First-principles data

| compound | symmetry | system | functional | remark | result | expt. |
|---|---|---|---|---|---|---|
| AlRu(301) surface | Pm-3m | unreconstructed, vicinal to Al-ended (100), second lowest-energy edge termination in PBEsol at midway chemical potentials, whose least coordinated atom is Al with 8 neighbours, with 0.5 fewer Al atoms per period than the crystal and its terraces would have | RPBE on rescaled PBEsol geometries | not checked against measurements | work function φ 3.89 eV | - |
| Ir(557) surface | Fm-3m | unreconstructed, vicinal to (111) | DFT (PBEsol) | not checked against measurements | work function φ 5.49 eV | Ir (fcc, Fm-3m): work function = 5.3 eV (polycrystal) |
| ZrSi2 | Cmcm | (010) surface, outer planes as cut: Zr/Si/Si/Zr at depths of 0.0/0.8/2.3/3.1 Å, axes: 3.7 × 14.8 × 3.7 Å | rev-vdW-DF2 | not checked against measurements | work function φ 3.67 eV | ZrSi2 (Cmcm): work function = 3.9 eV (approximate mid-value of reported values) |
| TiN(111), with a full layer of F in the places of the next N | - | - | RPBE | an idealized termination | work function φ 4.54 eV | - |
| Si2V(10-13) surface | P6222 | outer planes as cut: Si2/V/Si2/Si at depths of 0.0/0.3/0.6/0.9 Å | optB88-vdW//rev-vdW-DF2 | not checked against measurements | work function φ 4.60 eV | Si2V (P6222): work function = 3.2 eV (298 K) |
| AlNi | Pm-3m | Al-ended (100) surface, unreconstructed | RPBE on rescaled PBEsol geometries | not checked against measurements | work function φ 3.91 eV | - |
| Si2Ti(100) surface | Fddd | C54 structure, axes b < a < c, 16.5 Å slab, relaxed in the 1×1 cell, cut between atomic planes 0.62 Å apart, with Si outermost on both sides | DFT (r2SCAN) | r2SCAN probably overstates the clean faces' magnetism | work function φ 4.41 eV | Si2Ti (Fddd): work function = 4 eV (approximate mid-value of reported values) |
| Mo | Im-3m | cleavage through a sheet of interstitial H in the (100) plane, 10.07 H per nm² or 1 per primitive cell of the plane, neutral cell, cut between atomic planes 1.58 Å apart, with H on the relaxed surface after cleaving | DFT (r2SCAN) | may depend on the slab's thickness; r2SCAN probably overstates the clean faces' magnetism | work function φ (of the face with H) 4.80 eV | - |
| Al5W(10-11) surface | P6322 | outer planes as cut: Al/Al/Al/Al at depths of 0.0/0.3/0.6/1.0 Å, number 2 by rising energy of 3 such terminations, which differ deeper down | RPBE//rev-vdW-DF2 | not checked against measurements | work function φ 4.11 eV | - |
| Ta(310) surface | Im-3m | unreconstructed, vicinal to (110) | r2SCAN+rVV10 on rescaled PBEsol geometries | not checked against measurements | work function φ 3.94 eV | Ta (bcc (A2), Im-3m): work function = 4.25 eV (thermionic emission) |
| NiSi2(112) surface | - | fluorite structure, unreconstructed, terrace ending in a whole Si-Ni-Si layer, vicinal to (111), third lowest-energy edge termination in PBEsol at midway chemical potentials, whose least coordinated atom is Ni with 4 neighbours, with 1 fewer Si atom per period than the crystal and its terraces would have | DFT (PBEsol) | not checked against measurements | work function φ 4.51 eV | - |
| Cu | Fm-3m | (354) surface, unreconstructed, vicinal to (111) | LDA on rescaled PBEsol geometries | not checked against measurements | work function φ 4.96 eV | Cu (Fm-3m): work function = 4.48 eV (clean surface) |
| TiSi | Pnma | (201) surface, outer planes as cut: Si/Si/TiSi/Ti at depths of 0.0/0.3/0.9/1.5 Å, axes: 6.5 × 3.6 × 5.0 Å | optB88-vdW//rev-vdW-DF2 | not checked against measurements | work function φ 4.71 eV | - |
| CoSi2(210) surface | Fm-3m | outer planes as cut: Si2/Co/Si2/Co at depths of 0.0/0.6/1.2/1.8 Å | r2SCAN+rVV10//rev-vdW-DF2 | not checked against measurements | work function φ 5.07 eV | CoSi2 (Fm-3m): work function = 4.55 eV (polycrystal) |
| Ru(40-43) surface | P63/mmc | unreconstructed, terrace ending in a close pair of planes, vicinal to (10-11), second lowest-energy edge termination in PBEsol, whose least coordinated atom is Ru with 6 neighbours | r2SCAN+rVV10 on rescaled PBEsol geometries | not checked against measurements; run without spin, though a magnetic state lies lower | work function φ 4.79 eV | Ru (hcp, P63/mmc): work function = 4.71 eV (298 K) |
| Co(100) surface | Fm-3m | 15.6 Å slab, relaxed in the 1×1 cell, cut between atomic planes 1.73 Å apart | DFT (PBEsol) | - | work function φ 4.78 eV | Co (fcc, Fm-3m): work function = 5 eV |
| Al3Ti(101) surface | I4/mmm | outer planes as cut: Ti/Al/Al/Al at depths of 0.0/0.9/1.8/2.6 Å, axes: 3.8 × 3.8 × 8.6 Å | optB88-vdW//rev-vdW-DF2 | not checked against measurements | work function φ 3.38 eV | - |
| ScSi(111) surface | Cmcm | outer planes as cut: Sc/Sc/Si/Si at depths of 0.0/0.6/0.7/2.5 Å, axes: 4.0 × 9.9 × 3.7 Å | rev-vdW-DF2 | not checked against measurements | work function φ 3.21 eV | - |
| Si2Ta(10-12) surface | P6422 | outer planes as cut: Si/TaSi/Ta/TaSi at depths of 0.0/0.4/0.8/1.3 Å | rev-vdW-DF2 | not checked against measurements | work function φ 4.54 eV | Si2Ta (P6222): work function = 4.71 eV (298 K) |
| IrSi(001) surface | Pnma | outer planes as cut: Si/Si/Ir/Ir at depths of 0.0/0.8/1.7/2.3 Å, axes: 5.6 × 3.3 × 6.3 Å | rev-vdW-DF2 | not checked against measurements | work function φ 5.01 eV | IrSi (Pnma): work function = 5.08 eV (photoemission in UHV) |
| Rh | Fm-3m | (111) surface, unreconstructed | r2SCAN+rVV10 on rescaled PBEsol geometries | not checked against measurements | work function φ 5.23 eV | work function = 5.4 eV (fcc, (111) face) |
| ZrAl3 | I4/mmm | (101) surface, outer planes as cut: Al/Al/Al/Al at depths of 0.0/0.5/1.0/1.5 Å, number 2 by rising energy of 2 such terminations, which differ deeper down, axes: 4.0 × 4.0 × 17.3 Å | r2SCAN+rVV10//rev-vdW-DF2 | not checked against measurements | work function φ 4.15 eV | ZrAl3 (phase not stated): work function = 3.31 eV (1400 K, approximate) |
| AlRh(110) surface | Pm-3m | 16.8 Å slab, relaxed in the 1×1 cell, cut between atomic planes 2.10 Å apart, with Rh and Al outermost on both sides | DFT (r2SCAN) | - | work function φ 4.94 eV | - |
| AlMo3(210) surface | Pm-3n | outer planes as cut: Al/Mo/AlMo4/Mo at depths of 0.0/0.6/1.1/1.7 Å | r2SCAN+rVV10//rev-vdW-DF2 | not checked against measurements | work function φ 4.45 eV | - |